1. Al2GeSiO7 (Cm): r2SCAN meta-GGA calculated energy band gap 4.44 eV
2. CrNaSe<sub>2</sub> (R-3m, rhombohedral), +3% shear strain between [0001] and [1-100]: SCAN calculated energy band gap 1.28 eV
3. Ba<sub>6</sub>GeO<sub>10</sub>Si (I-42m, tetragonal), +0.5% biaxial strain in the (110) plane: vdW-DF-C09 calculated energy band gap 3.23 eV
4. CaMgN<sub>2</sub>Zn (P2/c, monoclinic), on the lattice of SrMgZnN2: PBE0 calculated energy band gap 2.58 eV [lab value: unstrained CaMgN2Zn (alloy, P-3m1): band gap 2.45 eV (300 K, band-to-band photoluminescence peak)]
5. CaO<sub>6</sub>Sn<sub>2</sub>Sr (P4/mmm, tetragonal): PBE0@PBE calculated energy band gap 4.03 eV
6. SnSiO4 (Cmmm), +0.8% uniaxial strain along [100]: PBE0@PBE calculated energy band gap 4.68 eV
7. Li16TaNbP8O (R3), +0.5% biaxial strain in the (0001) plane: HSE06@PBE (remark: doubtful: the k-points may have missed a band edge, or a crossing of bands) calculated energy band gap 2.50 eV
8. ClCuMgP (P4/mmm, tetragonal): PBEsol+SOC calculated energy band gap 0.00 eV
9. Au<sub>2</sub>NiPd<sub>2</sub>Pt<sub>3</sub> (Fmm2, orthorhombic), +0.75% biaxial strain in the (010) plane: GGA-PBE calculated energy band gap 0.00 eV
10. WMoSe2Te2 (P3m1), -1.5% biaxial strain in the (0001) plane, other dimensions held: r2SCAN+rVV10 (remark: doubtful: the k-points may have missed a band edge, or a crossing of bands) calculated energy band gap 0.72 eV
11. CuS<sub>2</sub> (Pnnm, orthorhombic), +1.5% uniaxial strain along [100]: GGA-PBEsol calculated energy band gap 0.00 eV [lab value: unstrained CuS2 (pyrite, Pa-3): band gap 0 eV (a metal, no gap)]
12. O<sub>4</sub>SiTi (P2, monoclinic), +3% biaxial strain in the (010) plane: GGA-PBE calculated energy band gap 3.60 eV
13. Sc3In2Al3N8 (Cm): SCAN calculated energy band gap 2.27 eV
14. Li2TiWO6 (R3): PBEsol0 calculated energy band gap 4.97 eV
15. Lu2BiAlO6 (I4/m): TPSS calculated energy band gap 1.20 eV
16. SSeSn (C2/m, monoclinic), -1% uniaxial strain along [010]: GW (G0W0@PBEsol) calculated energy band gap 1.19 eV [lab value: SSeSn (alloy, P-3m1): band gap 1.59 eV (nanostructure, diffuse reflectance)]
17. O<sub>5</sub>SbTa (I4mm, tetragonal): HSE06 hybrid DFT calculated energy band gap 3.73 eV
18. AuCu3Sn4 (P-6m2), +1.8% shear strain between [1-100] and [0001]: GGA-PBEsol calculated energy band gap 0.00 eV
19. O<sub>3</sub>SnZn (R3m, rhombohedral): vdW-DF-C09 calculated energy band gap 0.00 eV [lab value: O3SnZn (R-3): optical gap 3.7 eV (at an unstated temperature, by optical absorption)]
20. SnTa<sub>2</sub> (P6<sub>3</sub>/mmc, hexagonal): SCAN calculated energy band gap 0.00 eV
21. tetragonal BaCaTi$_{2}$O$_{6}$ (P4/mmm), using the BaSrTi$_{2}$O$_{6}$ cell parameters: RPBE calculated energy band gap 1.81 eV
22. O<sub>6</sub>Pb<sub>2</sub>TiZr (P4/mmm, tetragonal): LDA (VWN) calculated energy band gap 2.20 eV
23. AlSb, -0.5% uniaxial strain along [111]: r2SCAN meta-GGA (remark: doubtful: the k-points may have missed a band edge, or a crossing of bands) calculated energy band gap 1.47 eV [lab value: unstrained AlSb (F-43m): band gap 1.6 eV]
24. Ag3Co (Imm2): revTPSS calculated energy band gap 0.00 eV
25. C<sub>4</sub>HfTa<sub>3</sub> (C2/m, monoclinic), +2% biaxial strain in the (100) plane: MS2 calculated energy band gap 0.00 eV
26. KRbAl2Ge2O8 (P3), +2% biaxial strain in the (0001) plane: GGA-PBE calculated energy band gap 3.50 eV
27. MnO<sub>6</sub>Sr<sub>2</sub>Zr (P4/mmm, tetragonal): r2SCAN meta-GGA (remark: not the ground state) calculated energy band gap 0.35 eV
28. PbZnTe2 (P3m1): HSE06@PBE calculated energy band gap 1.08 eV
29. N<sub>8</sub>Sc<sub>7</sub>Y (P2/m, monoclinic), -4.5% biaxial strain in the (001) plane, other dimensions held: r2SCAN meta-GGA calculated energy band gap 0.00 eV
30. 1T-HfS2 (P-3m1): DFT-LDA calculated energy band gap 0.56 eV [lab value: band gap 1.9 eV]
31. wurtzite BN, +0.5% uniaxial strain along [0001]: GW (G0W0@PBE) calculated energy band gap 6.70 eV [lab value: unstrained BN (phase not stated): band gap 6.4 eV (300 K, indirect)]
32. rock-salt ScN (Fm-3m): rSCAN calculated energy band gap 0.35 eV [lab value: band gap 0.9 eV]